Calculated properties

| Formula | Symmetry | System | Method | Remark | Result | measured |
|---|---|---|---|---|---|---|
| Rh-Pt-Cu-Al compound RhPt$_2$CuAl$_8$ | P422, no. 89 | - | r2SCAN | - | a 5.994 Å; c-axis lattice parameter 5.195 Å | - |
| TlCdSb (thallium cadmium antimonide) | - | (010)-oriented slab, approximately 10 Å thick, with In on the outermost Tl sites | HISS+SOC | - | computed band gap 0.34 eV | - |
| FeCoPt4Ni2 | I4/mmm | (100) surface, 7.6 Å film | HSE06 | doubtful: the cells may be in different spin or electronic states, so their differences needn't come from the stated change | net magnetization 1.21 Bohr magnetons per atom | - |
| InS | Cmcm | - | rev-vdW-DF2 | - | cell volume per atom 26.4 Å^3/atom | InS (Pnnm): volume 23.29 Å³/atom (diffraction) |
| CoGe$_2$ (cobalt germanide) | I4/mcm, no. 140 | (101) slab, d$_{slab}$ = 5.6 Å | PBEsol | - | surface energy 1.22 J m-2 | - |
| BaY2O4 | Cmcm | La substituting for Ba, 1 in 4 | HSE06 | - | substitution energy E$_{sub}$ -0.05 eV | - |
| Ba$_2$InO$_4$ (barium indium oxide) | I4/mmm, no. 139 | (001) slab, d$_{slab}$ = 13.2 Å | PBEsol | - | N(E) within ~0.2 eV of E$_F$ 1.250 states/eV per atom | - |
| ZnTe (zinc telluride) | P6$_4$22, no. 181 | point defect Cd$_{\mathrm{Zn}}$, 1 in every 12 substituted | r²SCAN0 | - | computed max. energy gap near E$_F$ 2.291 eV; computed HOMO-LUMO energy gap ΔE$_{HL}$ 2.291 eV | undoped ZnTe (F-43m): band gap 2.26 eV (298 K) |
| LaInPo$_2$ | Amm2, no. 38 | (010) slab, d$_{slab}$ = 8.9 Å | r²SCAN+rVV10+SOC | doubtful: it includes the strain energy of another functional's geometry | surface energy 0.66 J m-2 | - |
| Na2Li2HfO4 | C2/m | neutral O vacancy (4-fold site), 27-atom cell, from the pure elements | r2SCAN | - | defect formation energy 6.86 eV | - |
| Pt-Au-Cu compound Pt$_2$AuCu$_9$ | P4/mmm, no. 123 | neutral point defect V$_{\mathrm{Cu}}$ (site 2 of 4), 48 atoms/cell | HSE06 | - | N(E) within ~0.4 eV of E$_F$ 0.214 states/eV per atom | - |
| normal spinel MgAl$_2$O$_4$ | - | point defect Se$_{\mathrm{O}}$, 1 in every 32 substituted | r2SCAN | - | a 8.159 Å; average bond length at the dopant site (4 nearest neighbors) 2.359 Å; relative variation of the volume per atom 2.797 % | - |